Ta3Pd (Cmmm) (at 8 GPa) was studied in r2SCAN meta-GGA, where its electronic density of states near the Fermi level (within about 0.2 eV) equals 0.882 states/eV per atom and its average Fermi velocity equals 4.309 10⁵ m/s.
Sc2InAgSe4 (P2/m) was studied in SG4, where its volume equals 22.4 Å³/atom.
Within DFT (PBEsol), La6Co2Pd (P-31c) is found to have a longitudinal wave velocity of the polycrystalline aggregate of 2.388 km/s, a polycrystalline transverse sound velocity of 1.261 km/s and a Debye temperature ΘD from the average sound velocity of 135.1 K.
WAu5 (P-62m) (+2.4% biaxial strain in the (0001) plane) was studied in DFT (PBEsol) (remark: doubtful: two programs disagree under PBEsol), where its index of refraction at 193 nm equals 1.173.
Within r2SCAN+D3(BJ), LaHAt2 (R3m) is found to have a volume of 31.7 Å³/atom.
Within HSE06+D3, C2H6N4Se2 (P21/c) (at 4.5 GPa) is found to have a theoretical band gap of 1.81 eV.
Within PET-OMat-S (machine-learned potential), V9Cr4 (R-3m) is found to have a volume of 13.2 Å³/atom.
Within SG4, V6WFe (Amm2) (+1% biaxial strain in the (001) plane) is found to have an electronic density of states near the Fermi level (within about 0.2 eV) of 1.066 states/eV per atom.
Pb6Cd4Se4TeS5 (Pm) was studied in OFR2, where its theoretical band gap equals 0.47 eV.
C8H8Br4 (P21/c) (+2.25% biaxial strain in the (001) plane, other dimensions held) was studied in HSE06+D3, where its theoretical lowest direct bandgap equals 4.591 eV, its hole effective mass (harmonic mean over directions) equals 1.776 m₀, its strain energy equals 0.442 meV atom⁻¹ and its mean in-plane stress σ∥ (positive = tensile) equals 0.340 GPa.
Within PBEsol+DMFT, cubic perovskite SrNbO3 (+0.8% biaxial strain in the (111) plane) is found to have a max. long-lived d moment (PM state) of 0.186 μ_B, a maximum equal-time d-shell moment of 1.493 μ_B and a quasiparticle mass renormalization of 1.220.
Within SG4, TiAu4 (Pnma) (+0.75% biaxial strain in the (001) plane) is found to have an electronic density of states near the Fermi level (within about 0.4 eV) of 0.455 states/eV per atom.
Within r2SCAN0+SOC, La2Mo4O15 (P21/c) (-0.5% biaxial strain in the (001) plane) is found to have a theoretical band gap of 5.70 eV.
Pb2ZrTiN4 (P4mm) was studied in DFT (PBEsol) (remark: doubtful: the gap is so narrow that the bands may be inverted), where its electron effective mass m* equals 0.32 m₀.
Within DD-RSH-CAM, KAgC2N2 (R-3m) (-1% uniaxial strain along [1-100]) is found to have a theoretical band gap of 7.12 eV.
LaMnSbO6 (P312) (-2% biaxial strain in the (0001) plane) was studied in PBEsol+U, where its magnetic moment per atom equals 0.33 μB/atom.
Within r2SCAN meta-GGA, CuAu-I-type PtMn (+2.25% uniaxial strain along [100]) is found to have a theoretical band gap of 0.00 eV. As measured, unstrained PtMn (P4/mmm) has a band gap of 0 eV (metallic, no gap).
Within AM05, CrSnO2 (P63/mmc) (spins 90° spiral) is found to have a magnetic moment per atom of 0.00 μB/atom.
Within DFT (PBEsol), Na2SnBrI3 (I4mm) (at 6 GPa) (remark: doubtful: the k-mesh, or the interpolation on it, may be too coarse) is found to have an electron effective mass m* of 0.17 m₀.
C3H6WN2O6 (P21/m) was studied in rVV10 (remark: without LO-TO splitting), where its maximum zone-center phonon frequency (no LO-TO splitting) equals 3347 1/cm.
Within r2SCAN meta-GGA, V2ZrTiSi4 (Pm) is found to have a heat of formation of -0.57 eV per atom.
Within DFT (PBEsol), Al2S3 (aluminium sulfide) (I41md) is found to have a hole effective mass (harmonic mean over directions) of 0.757 m₀, a VRH shear modulus G of 18.92 GPa, an E_VRH of 47.12 GPa, an elastic tensor component C11 of 77.99 GPa and an elastic tensor component C12 of 11.18 GPa.
SrCaZnP2 (Cmc21) (-2% biaxial strain in the (001) plane) was studied in PBEsol0, where its theoretical band gap equals 2.19 eV.
Ir3RhAl4 (P2/m) was studied in PBEsol+DMFT, where its max. long-lived d moment (PM state) equals 0.108 μ_B, its maximum equal-time d-shell moment equals 1.152 μ_B and its quasiparticle mass renormalization equals 1.059.
PbCd6S3Se4 (R3m) was studied in PET-OMAD-S (machine-learned potential), where its lowest q = 0 optical phonon frequency ν_opt (minus sign if imaginary) equals 30.58 1/cm.
Co3P (I-4) was studied in r2SCAN meta-GGA, where its electronic density of states near the Fermi level (within about 0.4 eV) equals 0.724 states/eV per atom, its spin polarization near the Fermi level equals -55.65 % and its max. atomic spin moment ms equals 1.824 μ_B.
Within DFT (PBEsol), NaCu3ZrSe2S2 (Cmm2) is found to have an electron effective mass m* of 0.29 m₀.
Within r2SCAN meta-GGA, NbAu3Zn2 (P4/mmm) is found to have a theoretical band gap of 0.00 eV.
Within DFT (PBEsol), Ba3SrTaNbO9 (P3m1) (+1% biaxial strain in the (0001) plane) is found to have a volume of 15.6 Å³/atom.
Within DFT (PBEsol), MgPtNiIn (F-43m) (+1% uniaxial strain along [111]) is found to have a volume of 15.5 Å³/atom.
Within RPA@PBEsol, CoFe2Si (Fm-3m) (remark: doubtful: it includes the strain energy of another functional's geometry) is found to have a heat of formation of -0.15 eV per atom.
Within HSE06 hybrid DFT, YHfNO2 (I212121) is found to have a mass density of 8.064 g/cc, a mean nearest-neighbour distance of 2.127 Å, a unit-cell parameter a of 5.618 Å, a unit-cell parameter b of 5.741 Å, a cell parameter along the c axis of 8.003 Å and an avg. NN distance at the Hf site (6 neighbors) of 2.110 Å.